Computed values

compound & symmetry & case & theory & result & experimental value \\
\hline
ordered Sn0.5Ge0.2Si0.3 & R3m, No. 160 & +3% uniaxial strain along [0001], other dimensions held & PBE & density of states N(E) averaged over approximately EF ± 0.2 eV 0.113 states/eV per atom; energy relative to the unstrained structure 7.309 meV per atom; uniaxial stress (tension positive) 2.657 GPa & - \\
praseodymium hexaboride & Pm-3m, No. 221 & - & r2SCAN+rVV10 & density of states N(E) averaged over approximately EF ± 0.2 eV 1.643 states/eV per atom; spin polarization ratio near the Fermi energy 94.81 %; maximum atom-resolved spin moment 2.049 μB & ordered moment 1.77 μB (for Pr, 1.74 K, neutron diffraction) \\